First-principles data

At the rev-vdW-DF2 level, orthorhombic Ge2S3 (Pnma, #62) (remark: doubtful: the gap is so narrow that the bands may be inverted) shows a harmonic mean of the directional hole effective masses of 0.588 mₑ.

At the TASK level, triclinic Ga2Al2BAs5 (P1, #1) (P1 order with 63% unlike pairs) shows a harmonic mean of the directional hole effective masses of 0.219 mₑ.

At the r2SCAN+rVV10 level, ε-MoO3 (+3% shear strain between [100] and [010]) shows a nearest-neighbor distance averaged over all atoms of 1.759 Å, a shortest bond length from O to its first coordination sphere of 1.674 Å and a longest O–X distance (X = first-shell neighbor) of 1.944 Å.

At the MACE-MPA-0 (machine-learned potential) level, trigonal CdCo7O8 (P3m1, #156) (remark: not the ground state) shows a lowest zone-center optical phonon frequency (negative if imaginary) of 33.87 cm-1.

According to PBEsol, tetragonal Cr3PtN (P-4m2, #115) has a magnetic moment per atom of 0.0 μ_B/atom.

At the rVV10 level, rhombohedral BiSbSeTe2 (R3m, #160) (remark: without LO-TO splitting) shows a highest-frequency Γ mode without LO–TO splitting of 163 cm-1.

At the LAK level, rhombohedral HgAg4As2 (R-3m, #166) shows a density of electronic states g(E) within roughly 0.2 eV on either side of the Fermi level of 0.301 states/eV per atom.

At the HSE06 level, rhombohedral InGa3Al3As7 (R3m, #160) (-0.75% biaxial strain in the (0001) plane) shows a computed minimum direct energy gap of 1.230 eV, a harmonic mean of the directional hole effective masses of 0.254 mₑ, a ΔE vs. the undeformed cell of 1.348 meV atom⁻¹ and an average in-plane normal stress (+ tensile, − compressive) of -1.231 GPa.

According to LDA, hexagonal Pt2Ga (P63/mmc, #194) has an average volume per atom of 15 Å^3/atom. Experiment gives Pt2Ga (Pmma) a volume of 14.74 Å³/atom (diffraction).

According to HSE06, Gd2CuO4 (I4/mmm) (-0.8% uniaxial strain along [100]) has a magnetic moment per atom of 2.0 μ_B/atom.

According to revPBE0, C4H24Cl2N8NiO8S4 (P-1) has a magnetic moment per atom of 0.0 μ_B/atom.

According to PET-OMat-S+D3(BJ) (machine-learned potential), TiNBr (R-3m) (-0.75% biaxial strain in the (0001) plane) has an average volume per atom of 16 Å^3/atom. Experiment gives unstrained TiNBr (Pmmn) a volume of 18.26 Å³/atom (diffraction).

At the PBEsol level, monoclinic YScCu2Te4 (P2/m, #10) shows a formation energy per atom of -0.8 eV/atom.

According to PET-OMat-S+D3(BJ) (machine-learned potential), monoclinic Cu3ScAl2Se6 (C2, #5) has a formation energy per atom of -0.7 eV/atom.

At the PET-MAD-S 1.6 (machine-learned potential) level, tetragonal Ca3V2O7 (I4/mmm, #139) shows an average volume per atom of 11 Å^3/atom.

At the r2SCAN level, tetragonal Cs2InCl5 (P4/mmm, #123) (+1% uniaxial strain along [100]) shows an electron effective mass m* of 0.66 mₑ.

At the r2SCAN level, monoclinic Cs3Nb2S11 (C2/c, #15) (remark: doubtful: it includes the strain energy of another functional's geometry) shows a formation energy per atom of -1.1 eV/atom.

According to SevenNet-l3i5 (machine-learned potential), cubic Co7Al (Fm-3m, #225) (-0.8% biaxial strain in the (001) plane) has an average volume per atom of 11 Å^3/atom.

At the r2SCAN+rVV10 level, HfSSe (P63mc) shows a harmonic mean of the directional hole effective masses of 0.336 mₑ, a polycrystalline shear modulus in the Voigt-Reuss-Hill approximation of 22.96 GPa, an E_Hill of 56.95 GPa, a C11 of 138.2 GPa and a C12 of 28.28 GPa.

At the PBEsol level, orthorhombic CsPbBr3 (Cmcm, #63) (+2% uniaxial strain along [100]) shows a computed minimum direct energy gap of 2.637 eV.

According to r2SCAN+rVV10, R-phase BiFeO3 has an electron effective mass m* of 3.43 mₑ.

At the LDA level, tetragonal W2Ru (I4/mmm, #139) shows a density of electronic states g(E) within roughly 0.2 eV on either side of the Fermi level of 1.080 states/eV per atom and an average electron speed at the Fermi level of 4.457 10⁵ m/s.

According to r2SCAN, PuIn2 (Cmmm) (+2.25% biaxial strain in the (100) plane) (remark: not the ground state; doubtful: it relaxed to a cell whose proportions differ from the given one's by over 8%) has a magnetic moment per atom of 0.0 μ_B/atom.

At the HSE06 level, cubic Ba2SrCoSe6 (Fm-3m, #225) (remark: doubtful: it includes the strain energy of another functional's geometry) shows a formation energy per atom of -1.1 eV/atom.

According to r2SCAN+D3(BJ), FeNb2S6 (Cm) (-0.8% uniaxial strain along [010]) (remark: doubtful: two programs disagree under rVV10) has a harmonic mean of the directional hole effective masses of 3.347 mₑ.

At the DD-PBE0+SOC level, monoclinic YCuPbS3 (P21/m, #11) shows a computed minimum direct energy gap of 2.203 eV.

At the MACE-MPA-0+D3(BJ) (machine-learned potential) level, triclinic Ga2Si4O11 (P-1, #2) shows an average volume per atom of 14 Å^3/atom.

According to HSE06, cubic Os3Ge (Pm-3m, #221) has a density of electronic states g(E) within roughly 0.2 eV on either side of the Fermi level of 0.574 states/eV per atom, an electron spin polarization in an energy window around EF of -33.59 % and a max. atomic spin moment ms of 0.909 μ_B.

According to vdW-DF3-opt1, Mg4IrPdIn2 (P-6m2) has a density of electronic states g(E) within roughly 0.2 eV on either side of the Fermi level of 0.500 states/eV per atom.

According to MS2, tetragonal SrPdSe (I41md, #109) has a formation energy per atom of -1.2 eV/atom.

At the r2SCAN level, orthorhombic MnCu3Te2Se2 (Cmm2, #35) shows a bulk modulus B0 of 23 GPa.

At the PBEsol level, orthorhombic K2AgAuS2 (Ama2, #40) shows an average volume per atom of 24 Å^3/atom.